In the lab, CuTaS3 (Pnma) shows a = 9.49, b = 3.53, c = 11.82 Å (diffraction, on the paper's own axes). r²SCAN gives CuTaS3 (Pnma, orthorhombic) a lattice parameter along the a axis of 9.552 Å, a cell length b of 3.513 Å, a c lattice constant of 11.89 Å, a D_calc of 5.673 g/cm³, an average nearest-neighbor distance of 2.277 Å and a min. S–1NN distance of 2.271 Å. GGA-PBE gives Tm3Co8Sn4 (P63mc) a lattice parameter along the a axis of 8.851 Å and a c lattice constant of 7.398 Å. GGA-PBE predicts that ordered In0.5Al0.5N (P3m1, trigonal) has a lattice parameter along the a axis of 3.344 Å, a c lattice constant of 21.92 Å, a D_calc of 5.314 g/cm³, an average nearest-neighbor distance of 1.986 Å, a min. Al–1NN distance of 1.880 Å and a d_max from Al to its first coordination shell of 2.007 Å. GGA-PBEsol gives RuIrCo (P3m1) (at 3 GPa) a lattice parameter along the a axis of 2.634 Å, a c lattice constant of 6.304 Å, a D_calc of 15.44 g/cm³, an average nearest-neighbor distance of 2.545 Å, a min. Co–1NN distance of 2.527 Å and a d_max from Co to its first coordination shell of 2.634 Å. GGA-PBEsol gives ordered Ta0.25Nb0.75N (R-3m, rhombohedral) (pressurized to 1.5 GPa) a lattice parameter along the a axis of 3.086 Å, a c lattice constant of 30.43 Å, a D_calc of 10.24 g/cm³, an average nearest-neighbor distance of 2.179 Å, a min. Ta–1NN distance of 2.165 Å and a d_max from Ta to its first coordination shell of 2.165 Å. GGA-PBEsol predicts that ordered Ge0.5Si2.5N4 (Pm, monoclinic) (+2% (001) biaxial strain) has a lattice parameter along the a axis of 7.832 Å, a cell length b of 2.997 Å, a c lattice constant of 7.653 Å, a D_calc of 3.493 g/cm³, an average nearest-neighbor distance of 1.750 Å and a min. Ge–1NN distance of 1.811 Å. GGA-PBE predicts that In2Ga5P7 (R3m, rhombohedral) (-0.75% (0001) biaxial strain) has a lattice parameter along the a axis of 3.953 Å, a c lattice constant of 68.76 Å, a D_calc of 4.257 g/cm³, an average nearest-neighbor distance of 2.400 Å, a min. Ga–1NN distance of 2.371 Å and a d_max from Ga to its first coordination shell of 2.410 Å. Experiment gives unstrained Ag3In (Pm-3m) a = 4.144 Å (diffraction). GGA-PBE predicts that α′-Ag3In (Pm-3m, cubic) (+0.8% (111) biaxial strain) has a lattice parameter along the a axis of 4.243 Å, a D_calc of 9.535 g/cm³, an average nearest-neighbor distance of 2.981 Å, a min. Ag–1NN distance of 2.981 Å, a d_max from Ag to its first coordination shell of 3.019 Å and an out-of-plane strain ε⊥ for the (111) orientation of -1.157 %. r²SCAN+D3(BJ) predicts that Mg3H4O5 (P-3m1) (-2% uniaxial strain along [1-100]) has a lattice parameter along the a axis of 3.022 Å, a c lattice constant of 11.85 Å, a D_calc of 2.745 g/cm³, an average nearest-neighbor distance of 1.326 Å, a min. Mg–1NN distance of 2.039 Å and a d_max from Mg to its first coordination shell of 2.144 Å. GGA-PBEsol gives NiCo9Al2 (P-3m1) (at 2.5 GPa) a lattice parameter along the a axis of 3.918 Å, a c lattice constant of 9.628 Å, a D_calc of 8.342 g/cm³, an average nearest-neighbor distance of 2.375 Å and an average distance from the Co site to its 8 nearest neighbors of 2.403 Å. r²SCAN+D3(BJ) gives ordered Hf0.5Ti0.5Se2 (P-3m1, trigonal) (+3% [11-20] uniaxial strain) a lattice parameter along the a axis of 3.664 Å, a c lattice constant of 12.13 Å, a D_calc of 6.278 g/cm³, an average nearest-neighbor distance of 2.599 Å, a min. Se–1NN distance of 2.562 Å and a d_max from Se to its first coordination shell of 2.660 Å. As measured, unstrained Mo3InTe3 (P63/m) has a = 9.381 Å. r²SCAN predicts that Mo3InTe3 (P63/m, hexagonal) (+3% (0001) biaxial strain) has a lattice parameter along the a axis of 9.906 Å, a c lattice constant of 4.565 Å, a D_calc of 6.724 g/cm³, an average nearest-neighbor distance of 2.880 Å, a min. Mo–1NN distance of 2.639 Å and a d_max from Mo to its first coordination shell of 2.885 Å. rev-vdW-DF2 predicts that Si3H (P-3m1, trigonal) has a lattice parameter along the a axis of 3.853 Å, a c lattice constant of 11.26 Å, a D_calc of 1.956 g/cm³, an average nearest-neighbor distance of 1.931 Å, a min. Si–1NN distance of 1.504 Å and a d_max from Si to its first coordination shell of 2.374 Å. GGA-PBEsol gives TiTa (Cmmm, orthorhombic) (-1.5% [100] uniaxial strain) a lattice parameter along the a axis of 3.185 Å, a cell length b of 4.621 Å, a c lattice constant of 4.613 Å, a D_calc of 11.20 g/cm³, an average nearest-neighbor distance of 2.803 Å and a min. Ta–1NN distance of 2.803 Å. r²SCAN gives a 2D sheet of ordered PtSe0.25S1.75 a lattice parameter along the a axis of 7.113 Å, an average nearest-neighbor distance of 2.397 Å, a thickness between the outermost atoms of 2.668 Å, a min. Se–1NN distance of 2.494 Å and a d_max from Se to its first coordination shell of 2.494 Å. r²SCAN gives TaNb3C4 (C2/m) (at 3 GPa) a lattice parameter along the a axis of 10.47 Å, a cell length b of 3.156 Å, a c lattice constant of 5.469 Å, a D_calc of 9.477 g/cm³, an average nearest-neighbor distance of 2.225 Å and a min. Ta–1NN distance of 2.219 Å. GGA-PBEsol predicts that IrAgGa6 (P-6m2) (at 6 GPa) has a lattice parameter along the a axis of 4.361 Å, a c lattice constant of 7.885 Å, a D_calc of 9.187 g/cm³, an average nearest-neighbor distance of 2.549 Å, a min. Ir–1NN distance of 2.518 Å and a d_max from Ir to its first coordination shell of 2.840 Å. Measurements on Pd7Se2 (P21/c) find a = 5.495, b = 5.37, c = 9.441 Å (diffraction, on the paper's own axes). GGA-PBEsol predicts that Pd7Se2 (P21/c) (-2.4% biaxial strain in the (010) plane) has a lattice parameter along the a axis of 5.397 Å, a cell length b of 5.525 Å, a c lattice constant of 9.131 Å, a D_calc of 11.04 g/cm³, an average nearest-neighbor distance of 2.463 Å and a min. Se–1NN distance of 2.437 Å. r²SCAN gives Cd2Hg3ZnTe6 (P3m1, trigonal) (P3m1 ordered phase, 40% dissimilar pairs) a lattice parameter along the a axis of 4.594 Å, a c lattice constant of 22.52 Å, a D_calc of 6.686 g/cm³ and an average nearest-neighbor distance of 2.794 Å. PBE+U gives Sr4ZrMn3O12 (Cmmm) a lattice parameter along the a axis of 7.915 Å, a cell length b of 15.66 Å and a c lattice constant of 4.028 Å. GGA-PBEsol gives VTi3Si4 (Pmmm, orthorhombic) a lattice parameter along the a axis of 3.500 Å, a cell length b of 4.184 Å, a c lattice constant of 7.519 Å, a D_calc of 4.628 g/cm³, an average nearest-neighbor distance of 2.555 Å and a min. V–1NN distance of 2.539 Å. In the lab, unstrained SiO2 (tridymite, orthorhombic) shows a density of 2.27 g/cm³. GGA-PBEsol gives SiO2 (Ima2, orthorhombic) (+0.75% [100] uniaxial strain) a lattice parameter along the a axis of 9.903 Å, a cell length b of 8.590 Å, a c lattice constant of 5.141 Å, a D_calc of 1.825 g/cm³, an average nearest-neighbor distance of 1.616 Å and a min. O–1NN distance of 1.609 Å. GGA-PBEsol gives Cd4SSe3 (Cm) a lattice parameter along the a axis of 15.70 Å, a cell length b of 4.252 Å, a c lattice constant of 7.359 Å, a D_calc of 5.499 g/cm³, an average nearest-neighbor distance of 2.577 Å and a ∠(a, c) of the conventional cell of 117.9 °. In experiments on K2AgVSe4 (Fddd), a = 5.972, b = 13.302, c = 23.099 Å (diffraction, on the paper's own axes). GGA-PBEsol gives K2AgVSe4 (Fddd, orthorhombic) (-2% (001) biaxial strain) a lattice parameter along the a axis of 5.758 Å, a cell length b of 12.92 Å, a c lattice constant of 23.22 Å, a D_calc of 4.251 g/cm³, an average nearest-neighbor distance of 2.572 Å and a min. V–1NN distance of 2.303 Å.